DFT results

Compound	Symmetry	Theory	Remark	Result	observed
B2CuNaTe4	I422, tetragonal	GGA-PBEsol	doubtful	density of states within about 0.2 eV of the Fermi level 0.126 states/eV per atom	-
LiTe2Y	R-3m, rhombohedral	PET-OMat-S (machine-learned potential)	-	lowest optical phonon at the zone centre (negative if imaginary) 87.78 cm⁻¹	-
scandium orthoniobate	P-4m2, tetragonal	LDA	-	calculated band gap 1.77 eV	ScNbO4 (monoclinic wolframite-type, P2/c): band gap = 4.8 eV (powder, UV-vis diffuse reflectance)
Ag	Im-3m	GGA-PBEsol	doubtful	density of states within about 0.2 eV of the Fermi level 0.279 states/eV per atom	-
S3SeTeZn5	Imm2, orthorhombic	SCAN	doubtful: it includes the strain energy of another functional's geometry	energy of formation -0.79 eV/atom	-
Cu2GaInO4	P2/m, monoclinic	GGA-PBE	doubtful	hole mass (harmonic mean over directions) 1.095 m_e	-
InN5Sc4	I4/mmm, tetragonal	GGA-PBE	doubtful: the gap is so narrow that the bands may be inverted	hole mass (harmonic mean over directions) 0.380 m_e	-
Sr3Mn2O8	R-3m	r²SCAN	-	density 4.645 g/cm³; mean distance to the nearest neighbour 1.871 Å; lattice constant a 5.528 Å; lattice constant c 20.29 Å; mean distance from the Sr site to its first shell of neighbours 2.696 Å	-